[r²SCAN] tetragonal Ag2MgSe4Sn (space group P-42m): volume = 27.4 Å³/atom
[r²SCAN] MnP-type RhSb: volume = 18.6 Å³/atom; vs experimental value: volume = 18.23 Å³/atom (diffraction)